DFT results

Within MS-PBEl, VPdNi₂Ge₂ (space group P4mm, no. 99) is found to have a mean atomic volume of 13.2 Å^3/atom. Within r2SCAN meta-GGA, Zr2TiAg (space group P4/mmm) is found to have a mean atomic volume of 20.1 Å^3/atom. Cu (space group Fm-3m) (+2% uniaxial strain along [001]) was studied in PET-OMAD-S (machine-learned potential), where its mean atomic volume equals 11.4 Å^3/atom. In the lab, unstrained Cu (Fm-3m) shows a volume of 11.81 Å³/atom (diffraction). Within HSE06 hybrid DFT, Hf₂GaC (space group R3̄m, no. 166) (-1.5% uniaxial strain along [11-20]) is found to have a mean atomic volume of 16.1 Å^3/atom. Within HSE06 hybrid DFT, NaInI₄ (sodium tetraiodoindate) (space group I4̄, no. 82) is found to have a mean atomic volume of 53.2 Å^3/atom. When NaInI4 (P21/c) is measured, the volume is 42.34 Å³/atom (diffraction). Within GGA-PBEsol, SiC (space group P-6m2) is found to have a mean atomic volume of 9.0 Å^3/atom. Experimentally, SiC (R3m) has a volume of 10.35 Å³/atom (diffraction). PtPd2In (space group P4/mmm) was studied in GGA-PBEsol, where its mean atomic volume equals 15.7 Å^3/atom. wurtzite ZnS (space group P63mc) (-0.8% uniaxial strain along [11-20]) was studied in r2SCAN meta-GGA, where its mean atomic volume equals 19.5 Å^3/atom. In experiments on unstrained ZnS (P63mc), the volume is 19.81 Å³/atom (diffraction).